Calculated properties

Within DFT-LDA, AlGa<sub>4</sub>AsSb<sub>4</sub> [R3m, No. 160] is found to have a density of states within about 0.4 eV of the Fermi level of 0.053 states/eV per atom.
Within optPBE-vdW, a neutral Cu-on-Ti antisite in HfTiCu2Ge4 [P4mm] (32-atom cell) is found to have a density of states within about 0.4 eV of the Fermi level of 0.387 states/eV per atom.
Within r2SCAN-L, Al<sub>3</sub>AgTi<sub>2</sub> [C2/m, No. 12] is found to have a density of states within about 0.4 eV of the Fermi level of 0.519 states/eV per atom.
Within MS-PBEl, wolframite-type NiMoO4 [P2/c] (remark: not the ground state) is found to have a calculated widest gap near the Fermi level of 1.091 eV and a calculated gap between filled and empty levels of 1.091 eV. When it is measured, the band gap is 1.7 eV (polycrystal, 295 K, optical reflectance edge).
A neutral Mg vacancy (site 2 of 7) in Mg14NiSn [Amm2] (32-atom cell) was studied in TM, where its density of states within about 0.4 eV of the Fermi level equals 0.410 states/eV per atom.
A neutral O vacancy (site 4 of 4) in CaSb2O4 [C2/m] (28-atom cell) was studied in r2SCAN+D3(BJ), where its mean outward shift of the defect site's first shell of neighbours equals -0.085 Å and its largest shift of a host atom equals 0.348 Å.
The (100) surface of In2GaAs3 [Cmc21] (12.3 Å film) was studied in DFT (PBEsol), where its electron affinity equals 4.15 eV.
A neutral Cu-on-As antisite (4-fold site) in Ca3Cu2Ni2As4 [P-3m1] (33-atom cell) was studied in HSE06 hybrid DFT, where its density of states within about 0.4 eV of the Fermi level equals 0.265 states/eV per atom.
CuHf<sub>6</sub>As<sub>2</sub> [P-62m, No. 189] was studied in HSE06 hybrid DFT, where its calculated band gap equals 0.00 eV.
Within DFT (PBEsol), a neutral Cu-on-In antisite in GdCu4In [F-43m] (24-atom cell) is found to have a mean outward shift of the defect site's first shell of neighbours of -0.040 Å and a largest shift of a host atom of 0.138 Å.
Au<sub>6</sub>HfMg<sub>5</sub> (100) [C2/m, No. 12] (slab thickness = 20.9 Å) was studied in MACE-MPA-0 (machine-learned potential), where its surface energy equals 0.69 J/m².
Fe<sub>2</sub>VTiTa<sub>2</sub> [C2/m, No. 12] was studied in HISS, where its volume equals 14.0 Å³ per atom.